At the hybrid DFT (HSE06) level, Zr2PtSi2 (space group Immm) shows a volume per atom of 17 Å3/atom.

According to DFT-PBEsol, MgZn3Te4 (space group P-43m) (-3% biaxial strain in the (110) plane) has a volume per atom of 28 Å3/atom.

According to DFT (LDA), LaPtSbO6 (space group P312) has a volume per atom of 13 Å3/atom.

At the r²SCAN+rVV10 level, CaAlGa2 (space group Cmcm) shows a volume per atom of 20 Å3/atom.

According to r²SCAN+rVV10, ZrTiS4 (space group P2/m) has a volume per atom of 21 Å3/atom.

Experiment gives VNi2Ga (Fm-3m) a volume of 12.23 Å³/atom (diffraction). According to DFT-PBEsol, VNi2Ga (space group Fm-3m) has a volume per atom of 12 Å3/atom.

According to DFT (r2SCAN), RbNaGa2Si2 (space group P4mm) has a volume per atom of 25 Å3/atom.

According to DFT-PBEsol, GeSi3 (space group P-6m2) has a volume per atom of 21 Å3/atom.